## n = 2 Ruddlesden–Popper Sr3Ti2O7
MS1 results
calculated largest energy gap near the Fermi level: 2.437 eV
calculated E_LUMO − E_HOMO: 2.437 eV
lab value: band gap 3.44 eV (powder, 295 K, diffuse reflectance)

## R-Nb2O5 [C2/m], Se substituting for O (next to 3 Nb), 1 in 30
DFT-LDA results
calculated largest energy gap near the Fermi level: 1.669 eV
calculated E_LUMO − E_HOMO: 1.669 eV
lab value: undoped Nb2O5 (amorphous): band gap 3.4 eV

## Mo4S5Se2Te, neutral tellurium-on-selenium antisite defect (TeSe) (site 2 of 2) in a sheet, 36-atom simulation cell
r²SCAN results
calculated largest energy gap near the Fermi level: 1.600 eV
calculated E_LUMO − E_HOMO: 1.600 eV

## TiS3 [P21/m]
DD-RSH-CAM results
calculated largest energy gap near the Fermi level: 1.182 eV
calculated E_LUMO − E_HOMO: 1.182 eV
lab value: band gap 1.3 eV